Formula; Symmetry; Case; Functional; Remark; Atomic volume [Å³/atom]; measured
ordered In0.8Ga0.2N; I-4; under biaxial strain of +2.4% in the (001) plane; r2SCAN+D4; -; 14.7; -
iron lead silicide (FePbSi); Ima2; -; MACE-MPA-0 (machine-learned potential); not the ground state; 17.3; -
Mg-Sc-Fe compound MgSc2Fe; P4/mmm; under biaxial strain of +1% in the (001) plane; SevenNet-0 (machine-learned potential); -; 19.8; -
Pt-Ag compound PtAg3; I4/mmm; -; r2SCAN+SOC; -; 16.6; -
HfZrCu2Ga2; P-6m2; P-6m2 order with 75% unlike pairs; r2SCAN; -; 16.3; -
ordered Hf0.5Ti0.5O2; P-421m; under biaxial strain of -0.8% in the (001) plane; PET-MAD-S 1.6 (machine-learned potential); -; 11.3; -
PbSiGe6; I-4; -2.25% biaxial strain in the (110) plane; r2SCAN; -; 23.5; -
aluminum arsenide (AlAs); I4/mmm; -; GFN1-xTB (tight binding); -; 16.5; AlAs (F-43m): volume = 22.67 Å³/atom (diffraction)
Li4H16As3PC4O12; P1; -; rVV10; doubtful: the cell isn't fully relaxed; 10.5; -
Sr-Mg-La compound Sr3Mg4La; P4/mmm; -; PET-OMat-S (machine-learned potential); -; 35.0; -
Mn-Fe-Co-Ni compound MnFeCoNi5; Amm2; -; HSEsol; -; 11.1; -
Pb7SnTe8; Fm-3m; -; MACE-MPA-0 (machine-learned potential); -; 35.1; -